DFT results

willemite (Zn2SiO4) / HSE06, on the structure from r2SCAN, of the electrons alone, at long wavelengths / refractive index n (HSE06): 1.680 / birefringence Δn calculated with HSE06: 0.029 [measured: refractive index = 1.69 (willemite, at 589 nm, single value listed), size of the birefringence = 0.03 (willemite, at 589 nm)]
KF3 (R-3m) / HSE06, of the electrons alone, at long wavelengths / birefringence magnitude: 0.614 / refractive index n: 1.543
rhombohedral Mg2LuSbO6 (R3) / r2SCAN meta-GGA / formation energy: -2.74 eV atom⁻¹
orthorhombic BiBrF2 (Aem2) / r2SCAN+rVV10 / magnetic moment: 0.00 μB per atom
tetragonal Zr2SiAs3 (P-4m2) / DFT (PBE) / calculated density: 6.45 g/cm³ / formation energy with respect to competing phases: 1 meV per atom / atomization energy per atom: 5.12 eV atom⁻¹ / total density of states (TDOS) at EF: 0.29 per eV per atom
monoclinic ThK2Cs3P3 (C2/m), temperature: 300 / Boltzmann equation in r2SCAN+rVV10 / average lattice thermal conductivity at 300 K from the Boltzmann transport equation with r2SCAN: 0.43 W/mK
Y2CS (R-3m) / HSE06 hybrid DFT / calculated bandgap: 0.43 eV
cubic Zr3AsSe3 (Pm-3m) / r2SCAN meta-GGA / formation energy: -1.41 eV atom⁻¹
orthorhombic VCs3Te2S2 (Fmm2) / r2SCAN+rVV10 / εs: 7.3
tetragonal Ir3Mg2Ge (P4/mmm) / r2SCAN meta-GGA / calculated density: 13.39 g/cm³ / formation energy with respect to competing phases: 90 meV per atom / atomization energy per atom: 5.13 eV atom⁻¹ / total density of states (TDOS) at EF: 0.25 per eV per atom
orthorhombic Ir5Lu6Li25 (Pmm2) / r2SCAN meta-GGA / volume: 19.8 Å3/atom
orthorhombic Al5Ni3Mo4B4 (Pmmm) / a learned potential, quasi-harmonic to first order, on a structure that the potential relaxed and DFT didn't / direction-averaged linear CTE at 300 K (MLIP): 8.9 10⁻⁶/K / mean linear thermal expansion coefficient from 300 to 1000 K predicted by a machine-learning potential: 10.1 10⁻⁶/K / average Grüneisen parameter at 300 K from a machine-learning potential: 1.85 / constant-volume temperature derivative of pressure at 300 K from a machine-learned force field: 5.37 MPa/K / αa(300 K) from a machine-learned interatomic potential: 8.5 10⁻⁶/K / αb (300 K, MLIP): 9.2 10⁻⁶/K
NaBeF3 (R3) / r2SCAN, of the electrons alone, at long wavelengths / birefringence magnitude: 0.003 / refractive index n: 1.321
SrPtP (P63/mmc) / r2SCAN meta-GGA / formation energy: -1.24 eV atom⁻¹
tetragonal scheelite VBiO4 / r2SCAN+D3 / volume: 12.6 Å3/atom [measured: VBiO4 (Pbcn): volume = 13.46 Å³/atom (diffraction)]
orthorhombic Sn3La4Sb8 (Amm2) / r2SCAN+rVV10 / formation energy: -0.85 eV atom⁻¹
orthorhombic IrPSe (Pmn21) / r2SCAN+rVV10 / calculated density: 9.88 g/cm³ / atomization energy per atom: 5.34 eV atom⁻¹ [measured: IrPSe (pyrite-type derivative): density = 10.3 g/cm³ (298 K, ordered, X-ray density)]
rhombohedral SnCaTe2 (R-3m) / r2SCAN+rVV10 / magnetic moment: 0.00 μB per atom
3R-TaS2 / vdW-DF-cx / magnetic moment: 0.00 μB per atom
tetragonal BaHI (P4/nmm) / DFT (PBEsol) / formation energy: -1.28 eV atom⁻¹
Tl5BiGe2I12 (R3) / HSE06 with spin-orbit coupling / HSE06 band gap including spin-orbit coupling: 1.80 eV / spin splitting at the top of the valence band with the HSE06 hybrid functional: 7 meV / Rashba parameter at the valence band maximum (HSE06): 0.11 eV Å / HSE06 share of the spin texture along one axis near the VBM: 78 % / HSE06 overall share of valence-band-edge spins along a single axis: 75 % / CBM spin splitting (HSE06): 87 meV
triclinic NbS2ICl (P-1) / derived from perturbation theory for the dielectric response (r2SCAN) / Δn (in-plane): 0.221
rhombohedral Zn7Sb2 (R-3m) / r2SCAN+rVV10 / calculated density: 6.81 g/cm³ / formation energy with respect to competing phases: 261 meV per atom / atomization energy per atom: 1.69 eV atom⁻¹ / total density of states (TDOS) at EF: 0.37 per eV per atom
monoclinic ScCuS2 (P21/m) / r2SCAN meta-GGA / magnetic moment: 0.00 μB per atom